At the r²SCAN level, PdAg (Pmmn, no. 59) shows a ΔEf of -0.06 eV atom⁻¹.
According to PBEsol, Cs2Rb2CdP2 (R-3m, no. 166) has a me* of 0.29 m_0.
At the evGW0@r²SCAN level, BaSnTeO6 (P-6c2, no. 188) shows a calculated bandgap energy of 5.37 eV.
According to r²SCAN, Mg3Zr (P4/mmm, no. 123) has a (ρλ)_c of 31.64 10⁻¹⁶ Ω m².
According to r²SCAN+D3(BJ), Mg2BrI3 (Pm, no. 6) (uniaxial [010] strain of -1.5%) has a strain energy Es of 1.144 meV/atom and a uniaxial stress σ (positive in tension) of -0.759 GPa.
At the rVV10 level, LaYSe3 (Fdd2, no. 43) (remark: doubtful: it includes the strain energy of another functional's geometry) shows a mixing enthalpy with respect to Fddd La2Se3 and Fddd Y2Se3 of 17.89 meV/atom.
At the HSE06 level, CsTlCu2Br4 (I222) (remark: doubtful: it relaxed to a cell whose proportions differ from the given one's by over 8%) shows a max. Γ phonon freq. (computed cell) of 309.8 1/cm.
At the r²SCAN level, YScAlN3 (P3m1) shows a ΔEf of -1.73 eV atom⁻¹.
According to r²SCAN-L, VSe (P6_3/mmc, no. 194) (remark: not the ground state) has a mean density of states in a window of roughly ±0.2 eV centred on EF of 0.346 states/eV per atom, a Fermi velocity averaged over the Fermi surface of 3.013 10⁵ m/s, a spin polarization near EF of 3.02 % and a highest spin moment of any atom of 2.512 Bohr magnetons.
According to PBEsol, Sr2BiSbO6 (R-3) has a calculated min. direct gap of 2.820 eV.
According to PET-OMat-S (machine-learned potential), RuO2 (P4_2/mnm, no. 136) (biaxially strained by -2.25% in the (001) plane) has a V/N of 10.3 Å^3/atom. Measurements on unstrained RuO2 (P42/mnm) find a volume of 10.46 Å³/atom (diffraction).
According to PBEsol, Fe7Ga (I4/mmm, no. 139) (biaxially strained by +3% in the (110) plane) has a V/N of 11.5 Å^3/atom.
At the BEEF-vdW level, Ti3Ir2NiAl3 (P-62m, no. 189) (biaxially strained by +4.5% in the (0001) plane) shows a V/N of 15.7 Å^3/atom.
According to PBEsol, Ca2AlNbO6 (Fm-3m) has a bulk modulus B0 of 185 GPa.
At the LDA level, LaIrIn3 (I4mm, no. 107) shows a ΔEf of -0.42 eV atom⁻¹.
According to SCAN, Hf2GaN (R3m, no. 160) (at 10 GPa) has a mean density of states in a window of roughly ±0.2 eV centred on EF of 0.312 states/eV per atom and a Fermi velocity averaged over the Fermi surface of 5.631 10⁵ m/s.